With GGA-PBEsol, we obtain for NiAgCu$_2$ (P4mm, #99) a bulk elastic modulus of 164 GPa.
Calculations on Ba$_2$AgAuP$_2$ (P-6m2, #187) with GGA-PBEsol yield an E$_f$ of -0.86 eV/atom.
Calculations on PtGeSi (F-43m, #216) with HSE yield a calculated bandgap of 0.00 eV.
Calculations on KPtO6I (P312) (+0.75% biaxial strain in the (11-20) plane) with GGA-PBEsol (remark: without LO-TO splitting) yield a highest Γ-point phonon frequency of 645 cm^-1.
With r2SCAN+D3(BJ), we obtain for In$_2$Bi$_2$Se$_5$ (P-3m1, #164) (ε$_{biax}$ = -4.5% in the (0001) plane) a volume of 26.0 A^3/atom.
Calculations on SrNaN (Cmcm, #63) with GGA-PBEsol yield a volume of 17.6 A^3/atom.
Calculations on Sn$_2$GeSi (P3m1, #156) with OFR2 yield a density of states within about 0.2 eV of the Fermi energy of 0.153 states/eV per atom.
With MACE-MPA-0 (machine-learned potential), we obtain for Y$_2$TeH$_4$ (R-3m, #166) a bulk elastic modulus of 75 GPa.
With r²SCAN, we obtain for Cs$_3$TeO$_4$F (P-43m, #215) ((111) biaxial strain, ε$_∥$ = +3%, ε$_⊥$ = 0) a static dielectric constant of 9.4.
Calculations on Li$_2$SrS$_2$ (P-3m1, #164) (with the lattice vectors of Li$_2$SrSe$_2$) with DD-r2SCANH yield a calculated bandgap of 5.18 eV.
With GGA-PBEsol, we obtain for wurtzite GaP (remark: doubtful) a static dielectric constant of 12.3. In experiments on GaP (zincblende, F-43m), the static permittivity is 11.1 (300 K).
With DD-RSH-CAM, we obtain for Ga2AlAs3 (C2221) a calculated minimum direct band gap of 1.875 eV.
Calculations on YLu3O8 (Cm) with PBEsol0+SOC (remark: doubtful: it includes the strain energy of another functional's geometry) yield a ΔE$_{mix}$ vs. C2/m YO$_2$ and C2/m LuO$_2$ of 2.020 meV/atom.
With GGA-PBEsol, we obtain for LiRuF$_6$ (P312, #149) ((0001) biaxial strain, ε$_∥$ = +2.4%, ε$_⊥$ = 0) a net magnetic moment μ of 0.38 Bohr magnetons per atom.
Calculations on Na3Li2I5 (Imm2) with DFT-LDA (remark: doubtful: it includes the strain energy of another functional's geometry) yield an E$_f$ of -1.46 eV/atom.
Calculations on SiC (P3m1, #156) (-1.5% uniaxial strain parallel to [11-20]) with GGA-PBEsol yield a volume of 10.2 A^3/atom. Experimentally, unstrained SiC (R3m) has a volume of 10.34 Å³/atom (diffraction).